CdHgS2 in R3m, rhombohedral, -0.5% uniaxial strain parallel to [11-20]; WC; energy relative to the unstrained cell: 0.095 meV/atom; uniaxial stress, positive in tension: -0.243 GPa
W2TiMoSe8 in Pmm2, +1% biaxial strain in the (010) plane; GFN1-xTB (tight binding) (remark: doubtful: it relaxed to a cell whose proportions differ from the given one's by over 8%); volume: 19.3 Å³ per atom
Pb8S6SeTe in R-3m, rhombohedral, -1.5% uniaxial strain parallel to [0001]; SCAN; mean electron mass: 0.16 electron masses
NbS2Sn in P63/mmc, hexagonal, at 3 GPa; PET-OMAD-S (machine-learned potential); volume: 19.7 Å³ per atom [observed: NbS2Sn (P63/mmc) at ambient pressure: volume 20.78 Å³/atom (diffraction)]
NbS8VW in Cm, monoclinic, at 2 GPa; r²SCAN+D3(BJ); lattice constant a: 22.54 Å; lattice constant b: 4.419 Å; lattice constant c: 5.551 Å; density: 3.509 g/cm³; mean distance to the nearest neighbour: 2.183 Å; shortest distance from V to its first shell of neighbours: 1.999 Å
CNb2O2, 2D form; rSCAN; density of states within about 0.2 eV of the Fermi level: 0.190 states/eV per atom
rutile tin dioxide, (001) in-plane biaxial strain of +2%; DFT-PBEsol (remark: doubtful); theoretical smallest direct gap: 0.716 eV [observed: unstrained SnO2 (rutile, P42/mnm): band gap 3.8 eV (powder, UV-vis-NIR diffuse reflectance)]
ReC2 in P63/mmc; DFT (r2SCAN); energy of formation: 1.41 eV per atom
TaN (tantalum nitride) in I41md, tetragonal, +2% biaxial strain parallel to (001), zero out-of-plane strain; DFT (r2SCAN); mean distance to the nearest neighbour: 2.256 Å; shortest distance from N to its first shell of neighbours: 2.256 Å; longest distance from N to its first shell of neighbours: 2.277 Å
Ag3Ti in Pm-3m, cubic; DFT-PBEsol; volume: 17.0 Å³ per atom
KNbO3 in P4mm, -2.4% biaxial strain in the (001) plane, other dimensions held; DFT-PBE; energy relative to the unstrained cell: 21.88 meV/atom; mean in-plane stress, positive in tension: -11.04 GPa
Al2NiTa in I4/mmm, tetragonal; DFT-PBEsol; volume: 14.5 Å³ per atom